DFT results

HgZn2Te3 in Cc / a fit to the RPA's screening (on r²SCAN's bands) / inverse screening radius: 1.16 Å⁻¹
Cs3(CO3)Cl in R-3c / G₀W₀@r²SCAN / theoretical G₀W₀ quasiparticle band gap: 6.41 eV
Cu2InAlSeS3 in P1 / HSE06 with spin-orbit coupling where it matters, at 300 K / HSE06 hole DOS mass: 1.52 m0
ScP5 in P21/m, (10-2) surface / DFT (r2SCAN) / surface energy per unit area: 0.77 J/m^2
MgCd2S3 in Cmc21 / hybrid DFT (HSE06) / volume per atom: 24.5 A^3/atom
Co(H2PO2)Cl·H2O in Pbca / DFT (r2SCAN) / net magnetic moment μ: 0.00 μB/atom
NbAl in Cmmm / DFT (r2SCAN) / formation energy: -0.35 eV atom⁻¹
Dy2CuGe2O8 in Cm / DFT (r2SCAN) (remark: 4f moments left out) / largest local moment: 0.65 μ_B / μ0M: 0.00 T / energy gain of the FM state over the most stable alternative spin configuration: -3 meV per magnetic atom
Li3V6O16 in Pm, (10-1) surface / DFT (r2SCAN) / ΔE_ads of undissociated H2 at the r²SCAN level: -0.12 eV
β-gallium(III) selenide in Cc / the study of doping limits (r²SCAN+rVV10, against HSE06's band edges) / upper limit of the Fermi level under n-type doping, measured down from the CBM: 0.084 eV / p-type Fermi-level pinning energy above the valence-band maximum: -0.08 eV
Cs2MgCl4 in I4/mmm / PBE0 / volume per atom: 31.8 A^3/atom; vs lab value: Cs2MgCl4 (Pnma): volume = 34.72 Å³/atom (diffraction)
Ca6Sn2O in Fm-3m / DFT (r2SCAN) / formation energy: -1.23 eV atom⁻¹
ThNiSi in I41md / DFT (r2SCAN) / mass density: 9.09 g/cm^3 / ΔE vs. competing phases: -36 meV/atom / cohesion energy: 5.92 eV atom⁻¹ / N(EF): 0.76 per eV per atom
Bi2O2(SO4) in C2/c, F in an interstitial position (F_i) / the study of a defect (r²SCAN, against HSE06's band edges) / defect formation energy for a midgap Fermi level, minimized over the allowed atomic chemical potentials: 1.26 eV / interstitial E_f at EF = Eg/2 (elemental chemical potential): -1.55 eV
lanthanum monogermanide in Pnma / DFT (r2SCAN) / volume per atom: 26.9 A^3/atom; vs lab value: LaGe (Cmcm): volume = 26.46 Å³/atom (diffraction)
double perovskite Sr2LaBiO6, (11-1) surface / r²SCAN+rVV10 (remark: from the mean of two faces 1.0 eV apart) / VBM depth below vacuum (semi-local functional): 4.80 eV / EA (semi-local DFT): 2.27 eV
CaBi2Se4 in R-3m, (0001) surface / r²SCAN+rVV10 / ionization potential: 6.31 eV
CaMg2F6 in C2/m / DFT (r2SCAN) / formation energy: -3.93 eV atom⁻¹
C6H10O2N2·H2O in P-1 / hybrid DFT (HSE06) / theoretical bandgap: 6.12 eV
HoMnO4 in I41/amd / hybrid DFT (HSE06) (remark: 4f levels left out) / theoretical bandgap: 3.10 eV
K2Nb3F9 in C2/m, (11-2) surface / DFT (r2SCAN) / surface energy per unit area: 0.21 J/m^2
Rh2CuZn3 in Cmmm / DFT (r2SCAN) / modulus of elasticity in shear: 72 GPa / tensile modulus: 191 GPa
Zr4NbN4 in I4/m / DFT (r2SCAN) / modulus of elasticity in shear: 139 GPa / tensile modulus: 349 GPa
LaLuO3 in Pnma / r²SCAN+rVV10 / CBM effective mass: 2.79 m0